compound & space group & system & measured & method & remark & computed bandgap [eV] \\
\hline
Al2SeS & P3m1 & -0.8% biaxial strain in the (0001) plane & - & GLLB-SC & - & 2.48 \\
PbHfO$_2$S & P4/mmm, No. 123 & pressurized to 12 GPa & - & LAK & - & 2.06 \\
3R-GaSe & - & +2% isotropic strain within the (0001) plane & unstrained GaSe (R3m): band gap = 2.1 eV (Photoluminescence) & PBE0@PBE & doubtful: the step to a band edge, which was taken from another method's bands, may not hold here & 1.21 \\
ordered Si$_{0.5}$Ge$_{0.5}$ & P3m1, No. 156 & - & Si0.5Ge0.5 (alloy, amorphous): optical gap = 1.43 eV (film, hydrogenated a-Si,Ge:H, about 50 at.% Ge, magnetron sputtered, Tauc plot) & HSE06 hybrid DFT & - & 1.00 \\
ordered Ga$_{0.5}$Sc$_{0.5}$N & P3m1, No. 156 & - & - & mBJ & - & 3.53 \\
SnTe$_2$ & Pa-3, No. 205 & - & - & HSE06 hybrid DFT & - & 0.00 \\
In2GaAlSbAs3 & Pmm2 & -2% uniaxial strain along [010] & - & HSE06 hybrid DFT & - & 0.90 \\
BiTaS$_2$Se$_2$ & Cm, No. 8 & -1.5% axial strain in the [010] direction & - & DFT (PBE) & - & 0.00 \\
Li2TaNbO6 & R-3 & - & - & PBE0 & - & 5.08 \\
TaW3 & P2/m & - & - & DFT (PBE) & - & 0.00 \\
Bi$_2$SbS$_3$ & P-3m1, No. 164 & pressurized to 0.5 GPa & - & PBE+D3(BJ) & - & 0.00 \\
GeSSe & - & sheet, on the lattice of PtSSe & - & DFT (PBE) & - & 0.33 \\
ordered Nb$_{0.5}$Ta$_{0.5}$P & P-6m2, No. 187 & -1% axial strain in the [1-100] direction & - & DFT (PBE) & - & 0.00 \\
Ga2AlN2Sb & P3m1 & - & - & r²SCAN+D3(BJ) & - & 0.00 \\
Fe$_2$O$_3$ & R-3c, No. 167 & (0001) plane strained biaxially by -4.5%, remaining dimensions unchanged & Fe2O3 (hematite, R-3c): band gap = 2.3 eV (298 K, n-type) & WC & - & 0.00 \\
HfWO4 & Pc & +1% uniaxial strain along [001] & - & DFT (PBE) & - & 0.00 \\
CaSrZr$_2$O$_6$ & Amm2, No. 38 & - & - & HSE06@PBE & - & 5.43 \\
HfTiN & Pmn2$_1$, No. 31 & -0.8% axial strain in the [010] direction & - & r2SCAN meta-GGA & - & 0.00 \\
AlBNP & P3m1, No. 156 & pressurized to 5 GPa & - & GW (G0W0 from PBE) & - & 2.11 \\
ordered Sn$_{0.5}$Ge$_{0.5}$Te & P2/m, No. 10 & atomic ordering with P4/mmm symmetry & - & DFT (PBE) & - & 0.00 \\
In$_2$GaAlO$_6$ & Cm, No. 8 & +1.5% axial strain in the [010] direction & - & rSCAN & - & 2.49 \\
AlBNAs & P-6m2 & -0.5% biaxial strain in the (0001) plane & - & LDA (VWN) & - & 0.56 \\
Mn$_2$Fe$_3$Ni$_7$ & Fmmm, No. 69 & +0.5% isotropic strain within the (001) plane & - & DFT (PBEsol) & - & 0.00 \\
TiSiO4 & Cmmm & - & - & GW (G0W0 from PBE) & - & 2.70 \\
CdSnP$_2$ & I-42d, No. 122 & constrained to the ZnSnP$_2$ lattice & unstrained CdSnP2 (I-42d): band gap = 1.14 eV & HSEsol & - & 1.75 \\
Ga2SeS & - & sheet & - & DFT-LDA & - & 2.29 \\
NaInS$_2$ & R-3m, No. 166 & +2.4% isotropic strain within the (0001) plane & unstrained NaInS2 (R-3m): band gap = 2.3 eV & GW (G0W0 from PBE) & - & 2.64 \\
ordered Cd$_{0.2}$Zn$_{0.8}$Se & I-4m2, No. 119 & - & Cd0.2Zn0.8Se (alloy, zincblende, F-43m): band gap = 2.37 eV (film, 300 K, spectroscopic ellipsometry) & DFT (PBE) & - & 1.03 \\
RuFe & R-3m & - & - & r2SCAN meta-GGA & not the ground state & 0.00 \\
Sb$_2$Se$_2$Te & R-3m, No. 166 & +3% isotropic strain within the (0001) plane & - & PBE+D3 & doubtful: the gap is so narrow that the bands may be crossed or inverted & 0.03 \\
Sc2InGaO6 & P-3m1 & - & - & HSE06 hybrid DFT & - & 3.50 \\
ordered Ge$_{1.5}$Si$_{1.5}$N$_4$ & P-6, No. 174 & pressurized to 15 GPa & - & HSE06@PBE & - & 5.19 \\